- monoclinic titanium chromium nitride (TiCrN2) in P2/m, monoclinic: MACE-MPA-0 (machine-learned potential) B_0 221 GPa
- cubic nickelous oxide (NiO) in Fm-3m, cubic: rigid-ion Morse (force field) (remark: not the ground state) B_0 195 GPa; vs lab value: bulk modulus = 192 GPa (low-pressure distorted rock salt, powder, 295 K, synchrotron XRD in diamond anvil cell)
- rhombohedral sodium yttrium tetrafluoride (NaYF4) in R-3m, rhombohedral: PET-MAD-S 1.6 (machine-learned potential) B_0 58 GPa
- trigonal Al4 S1 Se2 Te1 in P3m1, trigonal, using the Ga4TeSe2S cell parameters: MACE-MPA-0+D3(BJ) (machine-learned potential) B_0 25 GPa
- BaSrHgSb2 in P3m1: PET-OMAD-S (machine-learned potential) B_0 34 GPa
- cubic TiMoCo4 intermetallic in F-43m, cubic: SevenNet-l3i5 (machine-learned potential) B_0 249 GPa
- orthorhombic Fe1 O4 Te1 in Cmmm, orthorhombic: GGA-PBEsol (remark: not the ground state) B_0 169 GPa
- trigonal Mg2 S3 Se1 Zn2 in P3m1, trigonal, using the Cd2Zn2S3Se cell parameters: SevenNet-l3i5 (machine-learned potential) B_0 44 GPa
- trigonal zirconium tin selenide (ZrSn3Se8) in P-3m1, trigonal: rVV10 B_0 34 GPa
- Na5Sr2Bi3 in I4/mmm: PET-OMat-S (machine-learned potential) B_0 17 GPa
- monoclinic cobalt gold telluride (CoAuTe4) in P21/c, monoclinic: PET-OMat-S (machine-learned potential) B_0 64 GPa
- cubic titanium orthosilicate (TiSiO4) in F-43m, cubic: GGA-PBE B_0 111 GPa
- tetragonal Cd5 Se4 Te1 in I-4m2, tetragonal: PET-OMat-S (machine-learned potential) B_0 42 GPa
- BaSrRu2O6 in Fm-3m: MACE-MPA-0 (machine-learned potential) B_0 165 GPa
- rhombohedral hafnium vanadium molybdenum carbide (HfVMoC2) in R3m, rhombohedral: PET-OMAD-S (machine-learned potential) B_0 222 GPa
- tetragonal vanadium tantalum carbide (VTaC2) in P4/mmm, tetragonal: GGA-PBE B_0 308 GPa
- tetragonal palladium (Pd) in I4/mmm, tetragonal: EAM (force field) (remark: doubtful: it relaxed to a cell whose proportions differ from the given one's by over 8%) B_0 196 GPa; vs lab value: Pd (Fm-3m): bulk modulus = 180.8 GPa (298 K, isothermal)
- tetragonal lead carbide (PbC3) in P-4m2, tetragonal, using the SnC3 cell parameters: PET-OMat-S (machine-learned potential) B_0 233 GPa
- orthorhombic Al2 S1 Se1 in Pmn21, orthorhombic: SevenNet-0 (machine-learned potential) (remark: doubtful: it relaxed to a cell whose proportions differ from the given one's by over 8%) B_0 19 GPa
- cubic AuIn2 intermetallic in Fm-3m, cubic: GGA-PBEsol B_0 70 GPa
- orthorhombic MnFe2Co3Ni6 intermetallic in Pmm2, orthorhombic: PET-OMat-S (machine-learned potential) B_0 179 GPa
- rocksalt muriate of potash: PET-OMat-S (machine-learned potential) B_0 18 GPa; vs lab value: bulk modulus = 19.7 GPa (4.2 K)
- orthorhombic O4 Sn1 Te1 in Cmmm, orthorhombic: GGA-PBEsol B_0 172 GPa
- B20 ruthenium monosilicide: GGA-PBE B_0 208 GPa